Computed values

crystal; symmetry; functional; remark; result; experiment
CdFe2S4; No. 7; r²SCAN; -; "maximum local magnetic moment 3.41 μ_B; J_s 0.00 T"; -
Eu3Y4Rh4Te5; No. 166; GGA-PBE; -; "maximum local magnetic moment 6.82 μ_B; J_s 0.18 T; magnitude of the spin polarization at the Fermi level 1 %"; -
La2CuZrO6; P21/c; r2SCAN+rVV10; -; "maximum local magnetic moment 0.54 μ_B; J_s 0.00 T; energy by which FM order is favored over the best competing order -108.6 meV per magnetic atom"; -
Fe2OF4; I222; r2SCAN+U; -; "maximum local magnetic moment 3.75 μ_B; J_s 0.00 T; energy by which FM order is favored over the best competing order -269.8 meV per magnetic atom"; -
Cr2NiAs3; No. 167; r²SCAN; -; "maximum local magnetic moment 2.75 μ_B; J_s 0.00 T; magnitude of the spin polarization at the Fermi level 0.0 %; energy by which FM order is favored over the best competing order -41 meV per magnetic atom"; -
Tl3TiTe5; No. 193; r2SCAN+rVV10; the magnetic order is undecided; "maximum local magnetic moment 0.21 μ_B; J_s 0.04 T; magnitude of the spin polarization at the Fermi level 34 %; energy by which FM order is favored over the best competing order 3 meV per magnetic atom"; -
Gd2CuSb2; P63/mmc; r²SCAN; -; "maximum local magnetic moment 7.13 μ_B; J_s 0.00 T; magnitude of the spin polarization at the Fermi level 0.0 %; energy by which FM order is favored over the best competing order -7 meV per magnetic atom"; -
Ba2MnRuO6; No. 166; r²SCAN; -; "maximum local magnetic moment 3.83 μ_B; J_s 0.09 T"; -
Li5Mn4Ni3Sn4; P-43m; r²SCAN; -; "maximum local magnetic moment 3.99 μ_B; J_s 0.84 T; magnitude of the spin polarization at the Fermi level 59 %; energy by which FM order is favored over the best competing order 104 meV per magnetic atom"; -
Y2Co3; No. 64; r²SCAN; -; "maximum local magnetic moment 1.81 μ_B; J_s 0.00 T; magnitude of the spin polarization at the Fermi level 0.0 %; energy by which FM order is favored over the best competing order -18 meV per magnetic atom"; -
double perovskite Ca2CrSbO6; -; GGA-PBE; -; "maximum local magnetic moment 2.37 μ_B; J_s 0.30 T; energy by which FM order is favored over the best competing order 5 meV per magnetic atom"; ordered moment = 2.6 μB (for Cr, low-temperature neutron powder diffraction), saturation moment per atom = 0.235 μB (polycrystal, 2 K, magnetization)
KFe2S2; I4/mmm; r2SCAN+rVV10; -; "maximum local magnetic moment 2.95 μ_B; J_s 0.00 T"; -
Li2Mn2O5; No. 12; r2SCAN+U; the magnetic order is undecided; "maximum local magnetic moment 2.60 μ_B; J_s 0.83 T; energy by which FM order is favored over the best competing order 0.0 meV per magnetic atom"; -
CaMnGa; No. 129; r²SCAN; -; "maximum local magnetic moment 3.96 μ_B; J_s 0.68 T; magnitude of the spin polarization at the Fermi level 58 %; energy by which FM order is favored over the best competing order 12 meV per magnetic atom"; -
MnWCl5; No. 174; r2SCAN+U; -; "maximum local magnetic moment 4.38 μ_B; J_s 0.43 T"; -
manganese germanium diphosphide (MnGeP2); No. 122; r2SCAN+rVV10; -; "maximum local magnetic moment 3.88 μ_B; J_s 0.00 T; energy by which FM order is favored over the best competing order -212 meV per magnetic atom"; -
Li6Mn5O12; No. 162; r2SCAN+U; the magnetic order is undecided; "maximum local magnetic moment 4.08 μ_B; J_s 0.27 T; energy by which FM order is favored over the best competing order -24 meV per magnetic atom"; -
EuPt2H6; No. 123; r²SCAN; -; "maximum local magnetic moment 6.63 μ_B; J_s 0.00 T; magnitude of the spin polarization at the Fermi level 0.0 %; energy by which FM order is favored over the best competing order -5 meV per magnetic atom"; -
Cu2Sb-type MnFeAs; -; r2SCAN+rVV10; -; "maximum local magnetic moment 3.91 μ_B; J_s 0.00 T; magnitude of the spin polarization at the Fermi level 0.0 %; energy by which FM order is favored over the best competing order -107 meV per magnetic atom"; ordered moment = 3.6 μB (Cu2Sb type, for Mn, M(II) site, mainly Mn)
Mn4FeCr3F20; P-1; r2SCAN+U; -; maximum local magnetic moment 4.16 μ_B; -
Na2La2V3O10; I4/mmm; r2SCAN+U; -; "maximum local magnetic moment 0.74 μ_B; J_s 0.00 T; energy by which FM order is favored over the best competing order -55 meV per magnetic atom"; -
Ce3Ga; Pm-3m; GGA-PBE; -; "maximum local magnetic moment 0.76 μ_B; J_s 0.31 T; magnitude of the spin polarization at the Fermi level 36 %; energy by which FM order is favored over the best competing order 11 meV per magnetic atom"; -
lithium cobalt vanadate (LiCoVO4); No. 74; r2SCAN+U; -; "maximum local magnetic moment 2.59 μ_B; J_s 0.00 T; energy by which FM order is favored over the best competing order -5 meV per magnetic atom"; -
NiF3; Fd-3m; r2SCAN+U; -; "maximum local magnetic moment 1.11 μ_B; J_s 0.19 T; magnitude of the spin polarization at the Fermi level 100 %; energy by which FM order is favored over the best competing order 74 meV per magnetic atom"; -
Mn2TiO4; Fddd; r2SCAN+U; -; "maximum local magnetic moment 4.09 μ_B; J_s 0.00 T; energy by which FM order is favored over the best competing order -35 meV per magnetic atom"; "Mn2TiO4 (inverse spinel, Fd-3m): saturation moment per atom = 0.071 μB (0 K); Mn2TiO4 (α, P4122): ordered moment = 4.8 μB (for Mn, Mn II and Mn III sites, neutron diffraction)"
Cr2B2O5; P-1; r2SCAN+U; -; "maximum local magnetic moment 3.13 μ_B; J_s 0.00 T; energy by which FM order is favored over the best competing order -20 meV per magnetic atom"; -
CuRuF8; No. 2; r²SCAN; -; "maximum local magnetic moment 1.50 μ_B; J_s 0.00 T; energy by which FM order is favored over the best competing order -11 meV per magnetic atom"; -
Ni2CoSe3; No. 193; r²SCAN; -; "maximum local magnetic moment 2.10 μ_B; J_s 0.08 T; magnitude of the spin polarization at the Fermi level 9 %"; -
EuIrGa3; No. 107; r²SCAN; -; "maximum local magnetic moment 6.75 μ_B; J_s 0.00 T; magnitude of the spin polarization at the Fermi level 0.0 %; energy by which FM order is favored over the best competing order -10 meV per magnetic atom"; -
L10 FePt; P4/mmm; GGA-PBE; -; "maximum local magnetic moment 2.98 μ_B; J_s 1.37 T; magnitude of the spin polarization at the Fermi level 40 %; energy by which FM order is favored over the best competing order 1 meV per magnetic atom"; ordered moment = 2.8 μB (for Fe, by neutron diffraction, on a bulk sample), net moment = 1.7 μB/atom
iron(II) oxide (FeO); No. 131; r²SCAN; -; "maximum local magnetic moment 3.31 μ_B; J_s 0.00 T; magnitude of the spin polarization at the Fermi level 0.0 %; energy by which FM order is favored over the best competing order -116 meV per magnetic atom"; FeO (Fm-3m): ordered moment = 4.03 μB (for Fe, for the composition Fe₀.₉₉O, at 8 K, by neutron diffraction, on a powder)
Mn2FeReO6; No. 1; r2SCAN+U; -; "maximum local magnetic moment 4.07 μ_B; J_s 0.00 T; energy by which FM order is favored over the best competing order -34 meV per magnetic atom"; Mn2FeReO6 (P21/c): ordered moment = 4.86 μB (for Fe, 1.5 K, neutron powder diffraction), saturation moment per atom = 0.5 μB (magnetisation)